With hybrid DFT (HSE06), we obtain for a 2D slab of FeClI a computed bandgap energy of 0.00 eV.

Calculations on AlScYN3 in #156 with PET-OMat-S (machine-learned potential) yield a formation energy per atom of -1.52 eV per atom.

With PET-OMat-S (machine-learned potential), we obtain for silicon carbide in #166 a volume of 11.1 Å³/atom. Experimentally, SiC (R3m) has a volume of 10.33 Å³/atom (diffraction).

Calculations on SnHfMg2O6 in #123 with DFT-PBE yield a conduction-band effective mass of 0.24 mₑ.

With DFT (LDA), we obtain for a 2D slab of GST124 a computed bandgap energy of 0.40 eV.

Calculations on SiGe7 in P3m1 (-4.5% uniaxial strain along [0001]) with PBE0 (remark: doubtful: the step to a band edge, which was taken from another method's bands, may not hold here) yield a computed bandgap energy of 0.39 eV.

With DFT-PBEsol, we obtain for zinc-blende hafnium carbide a bulk modulus B0 of 167 GPa. As measured, HfC (Fm-3m) has a bulk modulus of 241 GPa (298 K).

With revPBE+D3(BJ), we obtain for Ga2La in #191 (+1% equibiaxial strain in (0001), other strain components zero) a computed bandgap energy of 0.00 eV. When unstrained Ga2La (P6/mmm) is measured, the band gap is 0 eV (a metal, no gap).

With PET-OMat-S (machine-learned potential), we obtain for Ru6NbTa in #123 (under uniaxial strain of +0.75% in the [100] direction) an energy relative to the unstrained structure of 0.487 meV per atom and an applied uniaxial stress (σ > 0 for tension) of 1.432 GPa.

Calculations on Hf2SSeTe2 in P3m1 (P3m1 order with 10% unlike pairs) with optB88-vdW (remark: doubtful: it includes the strain energy of another functional's geometry) yield a formation energy per atom of -1.22 eV per atom.

Calculations on szomolnokite (H2FeSO5) in #15 ([100]–[010] shear strain: +1.5%) with DFT-PBEsol (remark: not the ground state) yield a max. atomic spin moment ms of 3.506 Bohr magnetons, an energy relative to the unstrained structure of 0.177 meV per atom and a shear stress component of 0.368 GPa.

With PET-MAD-S 1.6 (machine-learned potential), we obtain for SnSi2 in I-4m2 (-1.6% biaxial strain in the (110) plane) an energy relative to the unstrained structure of 4.246 meV per atom and a direction-averaged in-plane stress σip (positive for tension) of -1.745 GPa.

With DFT (r2SCAN), we obtain for InAs in Pa-3 a modulus of rigidity (Hill average) of 31.05 GPa, an isotropic Young's modulus in the Voigt–Reuss–Hill (VRH) scheme of 78.67 GPa, an elastic constant C11 of 97.04 GPa, an elastic constant C12 of 35.82 GPa, an elastic constant C44 of 31.35 GPa and a Hill-averaged Poisson ratio of 0.267. When InAs (F-43m) is measured, the Young's modulus is 76 GPa (polycrystal) and the Poisson's ratio is 0.28 (polycrystal). When InAs (zincblende, F-43m) is measured, the shear modulus is 31.4 GPa (isotropic polycrystal average).

Calculations on GeSc2Se2Te2 in #119 (+2% equibiaxial strain in (001), other strain components zero) with DFT-PBE (remark: doubtful) yield a hole effective mass (harmonic mean over directions) of 0.324 mₑ.

With rev-vdW-DF2, we obtain for SiCN2H5BrCl2 in #25 (1 GPa) a conduction-band effective mass of 0.30 mₑ.

Calculations on SiTeO4 in #65 (10 GPa) with PET-OMAD-S+D3(BJ) (machine-learned potential) yield a volume of 10.5 Å³/atom.

With DFT (r2SCAN), we obtain for AlGaN2 in #156 (-1% (0001) biaxial strain) a volume of 10.9 Å³/atom.

With DFT-PBE, we obtain for ScNbTe3 in R-3 an average DOS within approximately ±0.2 eV of the Fermi level of 0.644 states/eV per atom.

Calculations on Co6ZrGe6 in #191 with DFT-PBEsol yield an average DOS within approximately ±0.4 eV of the Fermi level of 0.786 states/eV per atom.

Calculations on SrRuO3 in Pnma (+1.5% shear strain between [010] and [001]) with DFT-PBE yield an average DOS within approximately ±0.4 eV of the Fermi level of 0.466 states/eV per atom, a near-EF spin polarization of -32.70 % and a max. atomic spin moment ms of 1.365 Bohr magnetons. In the lab, unstrained SrRuO3 (Pnma) shows an ordered moment of 1.4 μB (for Ru, neutron powder diffraction).

With vdW-DF-cx, we obtain for NbCr2N3 in #71 a formation energy per atom of -1.02 eV per atom.

With PET-OMAD-S (machine-learned potential), we obtain for ZnCdSe2 in #115 a total energy with respect to the P3m1 structure of -13.20 meV per atom.

Calculations on ScBa2TaO6 in Amm2 (on the lattice of ScPb2TaO6) with DFT (r2SCAN) yield a conduction-band effective mass of 0.72 mₑ.

Calculations on tantalum pentoxide in #59 with DFT-PBE yield a unit cell dimension a of 3.870 Å, a b-axis lattice constant of 13.13 Å, a lattice parameter c of 3.905 Å, a ρ_calc of 7.398 g/cc, a mean nearest-neighbour (NN) spacing of 1.923 Å and a shortest distance between tantalum and a neighbouring atom of 1.884 Å. When Ta2O5 (tetragonal (high)) is measured, the density is 8.5 g/cm³.

Calculations on In5N2P3 in #44 (under uniaxial strain of -1.5% in the [100] direction) with DFT-PBEsol yield a computed bandgap energy of 0.00 eV.

Calculations on VWSeTe3 in #156 (-1.2% (0001) biaxial strain) with DFT (r2SCAN) (remark: doubtful: so small a gap may close between the k-points) yield a computed bandgap energy of 0.08 eV.

Calculations on Bi2Te3 in R-3m with DFT (r2SCAN) yield a computed Eg (direct) of 0.441 eV. Experimentally, Bi2Te3 (R-3m) has a smallest direct gap of 0.18 eV.

Calculations on AlGaPSb in #6 with HSE06@PBE yield a computed bandgap energy of 0.80 eV.

Calculations on Cd5STe4 in #160 (uniaxial [11-20] strain of +1.6%, laterally clamped) with vdW-DF-C09 yield a computed Eg (direct) of 0.290 eV.

With DFT (r2SCAN), we obtain for La2ScRuO6 in P4/mmm an average DOS within approximately ±0.2 eV of the Fermi level of 0.198 states/eV per atom.

With HSE06@PBE, we obtain for Zn2MgO3 in #156 (+1.5% (0001) biaxial strain) a computed bandgap energy of 3.00 eV. In the lab, Zn2MgO3 (alloy, P63mc) shows a band gap of 3.99 eV (film, optical transmission).

Calculations on Sn3Se2Te in #139 (+1% (100) biaxial strain) with PET-MAD-S 1.6 (machine-learned potential) yield an energy relative to the unstrained structure of 1.413 meV per atom and a direction-averaged in-plane stress σip (positive for tension) of 0.782 GPa.